trigonal Ge2SbAsTe5 in P3m1, (0001) biaxial strain, ε = -0.8% | rev-vdW-DF2 | lattice strain Δd/d0 of the (0001) planes: 0.793 %
monoclinic indium germanate, at a pressure of 6 GPa | revPBE | computed band gap: 1.8 eV; vs experimental value: In2Ge2O7 (C2/m) at ambient pressure: band gap = 4.43 eV
trigonal B2NP in P3m1 | GW (G0W0@PBE) | computed smallest direct gap: 1.890 eV
monoclinic NaAuBr3 in C2/m | DFT-PBE | Na-site bond length averaged over the 9 nearest neighbours: 3.558 Å
ZnCu3O4 in I4mm, on the lattice of ZnSn3O4 | PBE+D3(BJ) | ⟨dNN⟩: 1.931 Å | Cu-site bond length averaged over the 4 nearest neighbours: 1.934 Å
cubic As (arsenic) in Pm-3m | AM05 (remark: doubtful) | electronic density of states near the Fermi level (within about 0.2 eV): 0.399 states/eV per atom
Sb4S3Se3, sheet, +2% biaxial strain in its plane | DFT-HSE06 (remark: doubtful) | IP: 6.1 eV
w-boron nitride, (10-10) biaxial strain, ε = +1% | PW91 | direction-averaged optical dielectric constant: 4.609 | n∞ (orientational average): 2.147; vs experimental value: unstrained BN (cubic (zincblende), F-43m): refractive index = 2.117 (at 589 nm, 300 K); unstrained BN (phase not stated): electronic permittivity = 4.5
orthorhombic perovskite rubidium niobate, uniaxially strained by +1.2% along [001] | rev-vdW-DF2 | computed band gap: 2.4 eV
trigonal ordered CdSe0.25Te0.75 in P3m1 | DFT-PBEsol | volume: 33 A^3/atom
rhombohedral ScIn2AlO6 in R3 | WC | CBM effective mass: 0.32 m_0
orthorhombic Fe2PtNi5 in Pmm2 | vdW-DF-C09 | net magnetization: 1.2 μB/atom
orthorhombic ordered Cd0.75Hg0.25S0.5Se0.5 in Pmm2 | Stillinger-Weber (force field) | Voigt–Reuss–Hill shear modulus: 31.81 GPa | E_Hill: 80.61 GPa
monoclinic ordered SnS0.5Se0.5 in P21/c | HSE06@PBE (remark: doubtful) | computed band gap: 1.2 eV
tetragonal NiFeCo in I4mm | MACE-MPA-0 (machine-learned potential) (remark: without LO-TO splitting) | highest optical phonon frequency at Γ: 223 cm^-1
cubic InN (indium nitride) in F-43m | DFT-PBEsol | Voigt–Reuss–Hill shear modulus: 52.59 GPa | E_Hill: 139.9 GPa | C11: 174.4 GPa | C12: 118.9 GPa | C44: 80.55 GPa
trigonal Sc2InN3 in P-3m1 | GW (G0W0@PBE) | computed band gap: 2.0 eV
A7 antimony, uniaxially strained by +1.2% along [0001] | SCAN | volume: 30 A^3/atom; vs experimental value: unstrained Sb (R-3m): volume = 30.20 Å³/atom (diffraction)
Na6S5O in P31m, -1% biaxial strain in the (0001) plane | DFT-PBEsol | volume: 20 A^3/atom
CaF2-type nickel disilicide, at a pressure of 12 GPa | DFT-PBEsol (remark: without LO-TO splitting) | highest optical phonon frequency at Γ: 372 cm^-1
tetragonal SnCdS2 in P4mm | rev-vdW-DF2 | D_calc: 5.030 g/cm³ | ⟨dNN⟩: 2.644 Å | lattice constant a: 5.030 Å | c lattice constant: 3.852 Å | Cd-site bond length averaged over the 4 nearest neighbours: 2.585 Å
trigonal ZnAl2CGe in P3m1 | WC (remark: doubtful: it includes the strain energy of another functional's geometry) | ΔHf: 0.3 eV/atom
tetragonal ordered Cd0.5Zn0.5Se in P-4m2, (001) biaxial strain, ε = +1% | r2SCAN+rVV10 | CBM effective mass: 0.10 m_0
tetragonal Sc5In2N7 in I4/mmm, (001) biaxial strain, ε = -1.5% | PET-OMat-S (machine-learned potential) | energy relative to the unstrained structure: 6.444 meV atom⁻¹ | average in-plane stress (tensile positive): -5.989 GPa
cubic BaSrFeBiO6 in F-43m | DFT-HSE06 (remark: not the ground state) | highest spin moment of any atom: 3.131 Bohr magnetons
trigonal ordered In0.25Ga0.75Se in P3m1 | PBE+D3(BJ) | ΔHf: -0.5 eV/atom
monoclinic ordered In0.5Ga1.5O3 in Cm, (001) biaxial strain, ε = +0.5% | DFT-PBE | energy relative to the unstrained structure: 0.413 meV atom⁻¹ | average in-plane stress (tensile positive): 1.392 GPa
orthorhombic ordered Ba0.5Sr0.5TaO3 in Amm2 | DFT-PBEsol | ΔHf: -2.8 eV/atom
WTe2 (tungsten ditelluride), 2D sheet | DFT-PBE (remark: without LO-TO splitting) | highest optical phonon frequency at Γ: 239 cm^-1
rhombohedral Ba2LaTaO6 in R-3 | RPBE | ΔHf: -2.9 eV/atom
trigonal GeTaCSn in P3m1, at a pressure of 4 GPa | DFT-PBEsol | volume change: -3.946 %
orthorhombic ordered In0.75Al0.25P0.5As0.5 in Pmm2 | PBE+D3(BJ) | volume: 25 A^3/atom